DFT results

formula  symmetry  case  method  remark  result  experimental value
6H-cadmium(II) iodide  #164  -  vdW-DF  -  volume per atom 41 A^3/atom  CdI2 (P3m1): volume 35.48 Å³/atom (diffraction)
ordered Mg0.2Cd0.8Se(11-20) slab  #160  6.5 Å film  DFT (PBE)  -  computed lowest direct bandgap 1.636 eV  -
zinc-blende GaN  F-43m  (110) surface, 9.5 Å film  PBE0@PBE  -  computed lowest direct bandgap 3.495 eV  bulk GaN (zincblende, F-43m): band gap 3.3 eV (low temperature)
Al3Sb2P(100) slab  #119  4.2 Å film  DFT (PBE)  -  ionization energy 5.0 eV  -
ordered W0.5Mo0.5O3  #6  -  DFT (PBE)  doubtful  CBM effective mass 0.75 m0  -
ZrNb2(010) slab  #69  14.8 Å film  PW91  -  electron work function 4.3 eV  -
TaW2NbC3  #8  -  DFT (PBEsol)  -  volume per atom 12 A^3/atom  -
hafnium dioxide  -  slab cut parallel to the (001) plane, about 8 Å thick, with Zr for the outermost Hf  DFT (PBE)  -  electron affinity χ 2.1 eV  -
MgZnSiS4  #74  -  DFT (r2SCAN)  -  ρ_calc 3.105 g/cc; average nearest-neighbour interatomic distance 2.349 angstrom; a 7.113 angstrom; length of lattice vector b 7.194 angstrom; c-axis lattice parameter 10.29 angstrom; average bond length from Si to its 6 closest atoms 2.355 angstrom  -
aluminium nitride  #166  neutral Al monovacancy, under +0.8% of biaxial strain in the (111) plane, 32-atom cell  DFT (PBEsol)  -  average outward relaxation of the first-neighbor shell around the defect 0.090 angstrom; largest atomic shift in the host crystal 0.090 angstrom  -
KLiZnS2(100) slab  #119  3.9 Å film  PBE0@PBE  -  computed lowest direct bandgap 4.417 eV  -
ordered Hf0.5Zr0.5O2  #65  -  DFT (PBEsol)  -  computed E_g 3.6 eV  -
TiWRuCu(110) slab  #99  6.6 Å film  DFT (r2SCAN)  -  electron work function 4.8 eV  -
AgCuAl2  R3m  (11-20) surface, 7.2 Å film  vdW-DF  -  electron work function 4.1 eV  -
ordered Mg0.25Zn0.75O  #166  N replacing O (next to 6 Zn), 1 in 16  DFT (PBE)  doubtful  cell spin magnetic moment 0.406 Bohr magnetons; maximum local spin moment 0.162 Bohr magnetons  -
C  Fd-3m  (111) surface, 4.1 Å film, hydrogen-capped  hybrid DFT (HSE06)  -  ionization energy 4.8 eV  -